C5H4Br2CuN (P21/c): calculated and measured properties

Volume: calculated: r2SCAN+rVV10 13.15 Å³/atom | experiment: 13.69 Å³/atom (298 K, diffraction)